Computed values

* orthorhombic AlNa₃P₂ in Ibam, no. 72: GGA-PBE mean atomic volume 23 Å³ per atom; vs measured: volume = 22.63 Å³/atom (diffraction)